DFT results

INa2NbO7 [Imma]
functional: HSE06
computed band gap: 4.1 eV

cubic perovskite SrNbO3 [Pm-3m], (110) surface
functional: r²SCAN+rVV10
work function: 3.0 eV

Ta2Mo2O11 [R-3m]
functional: r²SCAN+rVV10
formation energy: -2.6 eV per atom

silver neptunium oxide (AgNpO4) [Cmmm], temperature: 1000
functional: PET-OMat corrected by r²SCAN
difference between the largest and the smallest expansion along the cell's axes, from 300 K to 1000 K, in dynamics under a potential corrected by DFT: 18.8 10⁻⁶/K

lanthanum bismuth tin oxide (La2Bi4Sn6O21) [Fdd2]
functional: the study of doping limits (r²SCAN, against HSE06's band edges)
p-type doping limit above the valence-band top: 1.55 eV
n-type doping limit below the conduction-band bottom: 1.20 eV

CsTbTeCl2 [Pnma]
functional: HSEsol
formation energy: -2.1 eV per atom

Ag2HgI2S [Cmc21]
functional: r²SCAN+rVV10
shear modulus: 6 GPa
Young's modulus: 16 GPa

AcAlO6SrTi [F-43m]
functional: HSE06
computed least direct gap: 4.58 eV
computed band gap with spin-orbit coupling: 4.56 eV
density: 6.96 g/cm³
energy above competing phases: -1 meV/atom

Li2Ni31O32 [P-3m1]
functional: r²SCAN+U
formation energy: -1.3 eV per atom

titanium copper gold silicide (Ti2CuAuSi2) [Pmn21], (120)-oriented surface, slab: large
functional: the study of adsorption in BEEF-vdW (on RPBE's structures)
spread of the adsorption energy of H over BEEF-vdW's ensemble: 0.06 eV

manganese tungsten oxide (MnW3O12) [P-1]
functional: r²SCAN+U
shear modulus: 51 GPa
Young's modulus: 115 GPa

Th2Zn17-type Fe17Y2
functional: r²SCAN
largest atomic moment: 2.91 μB
magnetisation: 1.92 T
size of the spin polarisation at Fermi level: 47 %
lead of parallel spins over the best other order: 189 meV per magnetic atom
lab value: ordered moment = 1.87 μB (for Fe, 10 K, neutron powder diffraction), saturation moment per atom = 1.768 μB (powder, 4.2 K, vibrating sample magnetometer)

thallium barium silver telluride (TlBa2AgTe3) [Cmce]
functional: r²SCAN+rVV10
formation energy: -1.3 eV per atom

Na7O6P(100) [Pna21]
functional: PBEsol
ionization potential: 3.0 eV

lead hafnium oxide (Pb2HfO4) [I4/mmm]
functional: r²SCAN
shear modulus: 32 GPa
Young's modulus: 78 GPa

Ca2SeS [P3m1]
functional: HSE06
computed band gap: 2.6 eV

MgZnO2 [Pna21]
functional: r²SCAN
shear modulus: 46 GPa
Young's modulus: 124 GPa

Si5C5H2 [Cmc21]
functional: the study of doping limits (r²SCAN+rVV10, against HSE06's band edges)
n-type doping limit below the conduction-band bottom: -1.22 eV
p-type doping limit above the valence-band top: -0.02 eV

sodium lanthanum tantalum oxide (NaLa2TaO6) [P21/c]
functional: r²SCAN
bulk modulus: 109 GPa

indium gallium oxide (InGaO3) [R-3]
functional: the study of doping limits (r²SCAN, against HSE06's band edges)
p-type doping limit above the valence-band top: 1.36 eV
n-type doping limit below the conduction-band bottom: -1.11 eV

Nb3Ni4P4S4 [R3m]
functional: r²SCAN
remark: the magnetic order is undecided
net magnetic moment: 0.1 μB per atom

NiHfW3O12 [P213]
functional: HSE06
computed least direct gap: 5.19 eV
density: 5.06 g/cm³
energy above competing phases: 0 meV/atom

intermetallic ZrNbFe3Rh(0001) [R3m]
functional: r²SCAN
surface energy: 2.4 J/m²

Pr2S2Se [Pnma], start: r²SCAN, carriers: electrons
functional: G₀W₀@r²SCAN, with spin-orbit coupling where it matters, averaged at 300 K, over all directions
remark: without spin-orbit coupling
mean electron mass by G0W0: 0.39 mₑ